DFT results

According to DFT (PBEsol), MgTlBiCl6 in P312 (+2.4% biaxial strain in the (11-20) plane) has a lowest zone-center optical phonon frequency (negative if imaginary) of 31.23 cm-1, an average ε∞ of 3.500 and a static refractive index n(0) averaged over directions of 1.871.

At the hybrid DFT (HSE06) level, MgNaAgSnS4 in #82 shows a calculated band gap Eg of 2.6 eV.

At the DFT (r2SCAN) level, Sn3S2Se in P4/mmm (on the lattice of Pb3S2Se) shows a mean NN distance of 2.981 Å and a mean bond length between the Sn site and its 6 nearest neighbours of 3.023 Å.

According to DD-r2SCANH, C2H3AuClN in #11 has a calculated smallest valence-to-conduction band gap at the same k-point of 6.123 eV.

According to PET-OMAD-S (machine-learned potential), Cd3Zn3S2Te4 in Cm (+1% biaxial strain in the (001) plane) has a total energy per atom referenced to zero strain of 1.570 meV per atom and an average in-plane stress (σxx + σyy)/2 (tensile > 0) of 0.872 GPa.

According to DFT (PBEsol), intermetallic CoAg2Cu in #123 has a volume of 14 Å^3/atom.

According to vdW-DF2, L12 Pd3Sn in Pm-3m (+3.6% biaxial strain in the (001) plane, other dimensions held) has a lowest zone-center optical phonon frequency (negative if imaginary) of 46.19 cm-1.

At the DFT (r2SCAN) level, intermetallic WMo7 in #139 shows a calculated band gap Eg of 0.0 eV.

According to hybrid DFT (HSE06), CaF2-type CoSi2 (+1% biaxial strain parallel to (111)) has a density of states N(E) averaged over approximately EF ± 0.2 eV of 0.266 states/eV per atom and a mean magnitude of the group velocity on the Fermi surface of 9.579 10⁵ m/s.

At the PET-MAD-S 1.6 (machine-learned potential) level, intermetallic Hf4AuGa in #97 shows a formation energy per atom of -0.4 eV/atom.

According to DFT (LDA), the zirconium carbide Zr2C in #164 has a density of states N(E) averaged over approximately EF ± 0.2 eV of 0.739 states/eV per atom and a mean magnitude of the group velocity on the Fermi surface of 2.839 10⁵ m/s.

According to HSE03, Heusler NbCo2Al has a total magnetic moment per atom of 0.5 Bohr magnetons per atom. Experimentally, it has a saturation moment per atom of 0.338 μB (at 4.2 or 5 K).

According to DFT (r2SCAN), intermetallic CaMgZnAl in #216 has a lowest zone-center optical phonon frequency (negative if imaginary) of 113.8 cm-1.

According to MACE-MPA-0 (machine-learned potential), TaPd5 in C2/m has a volume of 16 Å^3/atom.

According to AM05, the gold lead bismuth antimonide Au4Pb4BiSb3 in #215 has a volume of 27 Å^3/atom.

According to hybrid DFT (HSE06), La2Co2I in P-6m2 has a calculated band gap Eg of 0.0 eV.

At the hybrid DFT (HSE06) level, intermetallic YPt2Li in #139 (in the YPt2Cu lattice) shows a density of states N(E) averaged over approximately EF ± 0.2 eV of 0.374 states/eV per atom and a mean magnitude of the group velocity on the Fermi surface of 6.531 10⁵ m/s.

According to r2SCAN+SOC, Sr2GeSe4 in Ama2 has a calculated band gap Eg of 2.1 eV. When Sr2GeSe4 (Ama2) is measured, the band gap is 2.0 eV (optical).

At the PET-MAD-S 1.6 (machine-learned potential) level, In5As4Sb in #119 shows a volume of 30 Å^3/atom.

According to DFT (r2SCAN), SnGeS4 in #112 (remark: doubtful) has a CBM effective mass of 0.27 mₑ.

At the revTPSS level, intermetallic BaCaMg6La4 in #139 shows a density of states N(E) averaged over approximately EF ± 0.4 eV of 1.003 states/eV per atom.

At the DFT (r2SCAN) level, PbHg2MgTeS3 in #1 (remark: doubtful) shows a CBM effective mass of 0.42 mₑ.

According to SCAN+rVV10, intermetallic Nb4CuSn in #97 (in the Nb4CuGa lattice) has a density of states N(E) averaged over approximately EF ± 0.2 eV of 0.678 states/eV per atom.

At the HISS level, ZrPdNiSi2 in I-4m2 shows an incompressibility of 187 GPa.

At the hybrid DFT (HSE06) level, intermetallic TaCuPtPd in #119 shows a calculated band gap Eg of 0.0 eV.

According to DFT (r2SCAN), intermetallic Cu2In in #129 has a volume of 15 Å^3/atom.

According to hybrid DFT (HSE06), MgGeN2 in I-42d has a CBM effective mass of 0.25 mₑ.

According to optB88-vdW, the hafnium platinum silicide HfPtSi in #186 has a density of states N(E) averaged over approximately EF ± 0.2 eV of 0.224 states/eV per atom.

At the DFT (LDA) level, Ag4AuSn in C2 (-3.6% uniaxial strain along [001], other dimensions held) (remark: doubtful) shows a total energy per atom referenced to zero strain of 14.80 meV per atom.

At the AM05 level, CsKScBiTe4 in P2/m shows a volume of 36 Å^3/atom.

According to r2SCAN+D3(BJ), monoclinic Ba2BiTaO6 (remark: doubtful: it includes the strain energy of another functional's geometry) has a formation energy per atom of -2.8 eV/atom.

According to B1WC, intermetallic TiRuAl2 in #216 (at 12 gigapascals) has a lowest zone-center optical phonon frequency (negative if imaginary) of 230.5 cm-1.